DFT results

| compound | symmetry | system | functional | remark | average volume per atom [Å³/atom] | observed |
|---|---|---|---|---|---|---|
| TaPb₂ScO₆ | P4/mmm | at p = 16 GPa | PET-MAD-S 1.6 (machine-learned potential) | - | 12.4 | - |
| In3Al5N7P | P3m1 | - | PET-OMAD-S (machine-learned potential) | - | 13.1 | - |
| MnZrGe | I4/mmm | - | SevenNet-l3i5 (machine-learned potential) | - | 16.6 | - |
| Co₁₂Mo₂WTa | P6̄m2 | (0001) biaxial strain, ε = -1% | DFT-PBEsol | - | 11.0 | - |
| FeZrS₂ | Pmma | - | DFT-r2SCAN | not the ground state | 16.7 | - |
| V3GaC | Pm-3m | - | MS-B86bl | doubtful | 12.6 | - |
| AgGaSe2 | P-4m2 | - | DFT-PBEsol | - | 24.5 | AgGaSe2 (I-42d): volume 24.26 Å³/atom (diffraction) |
| Sc₆Mg₂O | Fm3̄m | (001) biaxial strain, ε = -2.4% | DFT-HSE06 | - | 20.4 | - |
| Rh2Co3 | I4/mmm | - | WC | - | 11.9 | - |
| PdIr₃Sc₂Si₄ | P4̄m2 | - | DFT-r2SCAN | - | 15.9 | - |
| TiAl₂MnO₆ | R3 | (0001) biaxial strain, ε = -1% | r2SCAN+rVV10 | not the ground state | 9.3 | - |
| YbRbS₂ | P6₃/mmc | - | DFT-r2SCAN | - | 26.2 | YbRbS2 (R-3m): volume 26.11 Å³/atom (293 K, diffraction) |
| RbGeO | I4/mmm | - | DFT-r2SCAN | - | 26.5 | - |
| W₃HfN₄ | C2/m | - | vdW-DF-cx | - | 10.5 | - |
| Sn3Ge7Pb2 | Cm | - | DFT-r2SCAN | - | 28.7 | - |
| Sc₂Sn₃Se₆ | P3̄1m | - | DFT-r2SCAN | - | 27.7 | - |
| SbSBr | P3m1 | - | HSE06+D3 | - | 28.7 | SbSBr (Pnma): volume 26.75 Å³/atom (diffraction) |
| Co₇W | Fm3̄m | - | rVV10 | - | 11.6 | - |
| Ga₂ZnGeO₆ | P6̄m2 | - | MACE-MPA-0 (machine-learned potential) | - | 11.4 | - |
| AuCoTi₄ | P4/mmm | - | EAM (force field) | doubtful: it relaxed to a cell whose proportions differ from the given one's by over 8% | 16.7 | - |
| Bi₂Te₃ | R3̄m | - | DFT-PBEsol | - | 32.3 | volume 33.95 Å³/atom (diffraction) |
| Ti2SnN | P63/mmc | - | PET-MAD-S 1.6 (machine-learned potential) | - | 14.4 | - |
| CoYKCl₆ | P312 | - | PET-OMat-S (machine-learned potential) | - | 29.8 | - |
| AgTa₃ | Cmmm | at p = 8 GPa | r2SCAN+rVV10 | - | 17.0 | - |